Simulation summary

compound, space group, theory, result, measured
CoMnO3(OH), No. 31, r²SCAN, incompressibility 210 GPa, -
NiWSiO6, No. 3, r2SCAN+U, ρ_calc 5.87 g/cm3, -
ScAgC, P-1, r²SCAN, ρ_calc 6.14 g/cm3; energy relative to competing phases 38 meV atom⁻¹; cohesive energy Ec 5.20 eV per atom; D(EF) 0.26 per eV per atom, -
alpha-quartz-type FePO4, P3121, r2SCAN+U, incompressibility 26 GPa, bulk modulus 24.2 GPa (high-pressure neutron powder diffraction)